- AuBiH4 [Cmmm], at 1 GPa: rev-vdW-DF2 V/N 13 Å^3/atom
- ordered Si0.5Sn0.5 [Pm-3m]: optB88-vdW V/N 23 Å^3/atom
- ordered CuIn0.5Al0.5O2 [C2/m], ε_biax = -1% in the (001) plane: RPBE V/N 12 Å^3/atom
- AsGa2In2N3 [R3m]: PET-OMat-S (machine-learned potential) V/N 17 Å^3/atom
- S4SnTi [P3m1]: r2SCAN+D3(BJ) V/N 21 Å^3/atom
- MnFe3N [Pm-3m]: PET-OMat-S (machine-learned potential) V/N 11 Å^3/atom
- La2RuAlO6 [Fm-3m]: DFT-LDA V/N 11 Å^3/atom
- YNi5 [P6/mmm]: SevenNet-l3i5 (machine-learned potential) V/N 14 Å^3/atom [observed: volume = 13.65 Å³/atom (diffraction)]
- cubic perovskite KNbO3, ε_biax = -1% in the (001) plane: GGA-PBEsol V/N 12 Å^3/atom [observed: unstrained KNbO3 (P4mm): volume = 12.98 Å³/atom (diffraction)]
- Hf4C3N [Pm-3m], +2.4% biaxial strain in the (001) plane: CHGNet 0.3.0 (machine-learned potential) V/N 13 Å^3/atom
- AlAs6Ga5 [Cm]: PBE+D3 V/N 24 Å^3/atom
- Si5Ta3 [Pmmm]: GGA-PBEsol V/N 15 Å^3/atom